Simulation summary

[r2SCAN+rVV10] Li2ZnI4 (Pnma): crystal density = 4.49 g/cm^3, signed distance to the hull of all other phases (positive above) = 1 meV per atom, cohesive energy of the solid = 2.60 eV per atom
[r2SCAN+rVV10 with independent particles and HSE06's gap] WSi2P4 (R3m, no. 160): ε_∞ (IPA) = 13.63, polarization-dependent absorption edge shift = 1.35 eV, theoretical maximum solar cell efficiency for a film 500 nm thick = 25.4 %, absorption coefficient at 589 nm = 10.24 per μm
[r2SCAN] Cd2IBr (P3m1): formation energy per atom = -0.63 eV per atom
[r2SCAN] Tl4Zr3 (P4/mbm, no. 127): net spin moment = 0.00 μB/atom
[r2SCAN] AuNaSe (I4/mmm, no. 139): optical dielectric constant = 4.48
[r2SCAN] FeTiGe (F-43m, no. 216): current spin polarization = 0.0 %, ω_p,min over all directions = 2.16 eV, largest principal plasma frequency = 2.16 eV, ρ × λ = 26.0 10⁻¹⁶ Ω m², ρλ along the best axis = 26.0 10⁻¹⁶ Ω m², resistivity × electron MFP, worst axis = 26.0 10⁻¹⁶ Ω m²
[r2SCAN+rVV10] PdCuCs2I5 (Pmm2, no. 25): net spin moment = 0.00 μB/atom
[r2SCAN+rVV10] KY2InTe4 (R-3m): electron density-of-states effective mass = 2.05 m0, lightest principal electron mass = 0.43 m0, largest principal value of the conduction-band effective mass tensor = 4.83 m0, vertical energy gap from the conduction band edge to the next band up = 0.21 eV, hole density-of-states effective mass = 0.51 m0, smallest principal effective mass of holes = 0.24 m0
[r2SCAN] CuCsO (Cmcm, no. 63): electron density-of-states effective mass = 2.359 m0, lightest principal electron mass = 0.553 m0, largest principal value of the conduction-band effective mass tensor = 2.397 m0, vertical energy gap from the conduction band edge to the next band up = 0.56 eV, hole density-of-states effective mass = 2.52 m0, smallest principal effective mass of holes = 0.36 m0
[r2SCAN+rVV10, for the best-conducting or the mean polarisation] SnMgLu (I4/mmm, no. 139) (remark: above a zero of ε1 at 1.49 eV that is too damped to count): lowest plasmon energy for the electric field along the most conductive direction or averaged over directions = 14.06 eV
[Boltzmann equation in PET-MAD, on a structure that the potential relaxed and DFT didn't, with Si's mass set to 72.6] TiZn2SiN4 (I-4, no. 82), temperature: 300, mass of: Si, mass: 72.6: direction-averaged lattice thermal conductivity κ_lat at 300 K from the phonon BTE with a machine learning potential and one element's atomic mass altered = 38.17 W m-1 K-1, lattice thermal conductivity along the most conductive direction at 300 K from the Boltzmann transport equation (machine-learned potential, atomic mass of one element changed) = 38.66 W m-1 K-1, phonon thermal conductivity κ_ph in the lowest-κ direction at 300 K, from the Boltzmann equation with an ML potential and a modified mass for one element = 37.93 W m-1 K-1, ratio of maximum to minimum directional lattice thermal conductivity at 300 K from the Boltzmann transport equation with a machine learning potential and a modified atomic mass for one element = 1.02, average isotopically pure lattice thermal conductivity at 300 K (BTE, machine-learning potential, atomic mass of one element changed) = 40.23 W m-1 K-1, phonon ⟨Γ/ω⟩ at 300 K (MLIP, BTE, modified mass for one element) = 0.8 %
[r2SCAN+rVV10] Th2Te5 (I4/mmm, no. 139): formation energy per atom = -1.09 eV per atom
[r2SCAN+rVV10] GaAgCs2F6 (P6_3mc, no. 186): net spin moment = 0.00 μB/atom
[PBEsol] TaNd3O7 (C222_1, no. 20) (remark: 4f moments left out): net spin moment = 0.00 μB/atom
[r2SCAN+rVV10] GeBr2 (P-3m1, no. 164): crystal density = 4.43 g/cm^3, signed distance to the hull of all other phases (positive above) = 15 meV per atom, cohesive energy of the solid = 2.89 eV per atom
[AMSET in r2SCAN with spin-orbit coupling] LiCu2VO4 (P-42m), temperature: 900, carriers: electrons, doping: 19: Seebeck coefficient calculated with AMSET at 900 K and an electron concentration of 10¹⁹ cm⁻³ = -627 μV K⁻¹
[r2SCAN+rVV10 with independent particles and HSE06's gap, at long wavelengths] Al2MgSe4 (R-3m, no. 166): zero-frequency birefringence at the independent-particle level = 0.081, zero-frequency IPA refractive index n(0) = 2.35
[r2SCAN] Cr3Sc2O12 (Ia-3d, no. 230): volume = 14.8 Å³ per atom
[r2SCAN+rVV10] In10MoS2 (P3m1, no. 156): largest principal plasma frequency = 8.00 eV, difference between the maximum and minimum plasma frequencies = 5.41 eV
[r2SCAN+U] FeKF3 (Ibam, no. 72): volume = 14.0 Å³ per atom; vs experimental value: FeKF3 (Pm-3m): volume 13.98 Å³/atom (diffraction)
[r2SCAN+rVV10] ScZnKSe3 (P2_1/m, no. 11): min. optical phonon freq. = 47 1/cm, frequency of the highest optical mode at the Γ point (LO–TO splitting included) = 296 1/cm, total hyperbolic bandwidth = 142 1/cm, lowest polar transverse optical phonon frequency ω_TO = 47 1/cm
[r2SCAN+rVV10] Ta2BSe2 (P-3m1, no. 164): volume = 18.0 Å³ per atom
[an independent-particle absorption spectrum (r2SCAN, shifted to HSE06's gap)] Na4ZnPBr3 (P63/mmc), gap: HSE06, wavelength: 589, thickness: 500: computed absorption onset offset E_onset − E_g = 0.01 eV, refractive index at a wavelength of 589 nm = 2.22, birefringence Δn at 589 nm = 0.454
[r2SCAN+rVV10] Bi2GeTe4 (R-3m, no. 166): volume = 32.5 Å³ per atom; vs experimental value: volume 29.61 Å³/atom (diffraction)